Al2CS (space group R3m), -3.6% biaxial strain parallel to (0001), zero out-of-plane strain by HSE06@PBE → calculated smallest direct gap 2.587 eV
CaPbTi2O6 (space group Pmm2) by DFT-PBE → formation energy -2.72 eV per atom
Bi8Te9 (space group R-3m), +2% biaxial strain in the (0001) plane by r2SCAN+D3(BJ) → volume 35.5 Å³ per atom; vs lab value: unstrained Bi8Te9 (R-3m): volume = 34.02 Å³/atom (diffraction)
Sn2GeCdO4, nanosheet by DFT-r2SCAN (remark: doubtful) → electron affinity 2.99 eV
Ti6C5N (space group P-3m1) by PW91 (remark: doubtful: it includes the strain energy of another functional's geometry) → formation energy -1.08 eV per atom
BaSrHf2O6 (space group P4/mmm) by rev-vdW-DF2 (remark: doubtful) → hole mass (harmonic mean over directions) 1.240 m_e
AgLi2F3 (space group Immm), under 4.5 GPa by DFT-PBEsol → lattice constant a 2.843 Å, lattice constant b 4.586 Å, lattice constant c 9.345 Å, density 4.872 g/cm³, mean distance to the nearest neighbour 1.967 Å, mean distance from the Ag site to its 6 nearest neighbours 2.367 Å
wurtzite AlN by DFT-PBEsol → volume 10.5 Å³ per atom; vs lab value: volume = 10.43 Å³/atom (diffraction)
InGaAlN3 (space group P3m1) by DFT-HSE06 → calculated smallest direct gap 1.971 eV
vacancy-ordered double perovskite Rb2PtCl6, at the lattice parameters of Cs2PtCl6 by DFT-PBEsol → mean distance to the nearest neighbour 2.609 Å, mean distance from the Rb site to its 12 nearest neighbours 3.612 Å
Mg2GeSiN4 (space group Pc) by DFT-PBEsol → electron effective mass 0.30 electron masses
Sr2InPO6 (space group P4/mmm) by DFT-r2SCAN (remark: doubtful) → hole mass (harmonic mean over directions) 0.597 m_e
Bi2FeAlO6 (space group R3), +1.2% uniaxial deformation along [1-100] by DFT-HSE06 (remark: not the ground state) → largest spin moment on one atom 4.195 μB
Zn2Sn3O8 (space group C2/m), under 1.5 GPa by PBE0@PBE → calculated smallest direct gap 4.016 eV
B2 YZn (space group Pm-3m) by RPBE → volume 23.8 Å³ per atom; vs lab value: volume = 22.56 Å³/atom (diffraction)
Fe8Co5Pd3 (space group Cmm2) by EAM (force field) (remark: doubtful: it relaxed to a cell whose proportions differ from the given one's by over 8%) → shear modulus (Hill average) 61.40 GPa, Young's modulus (Hill average) 165.6 GPa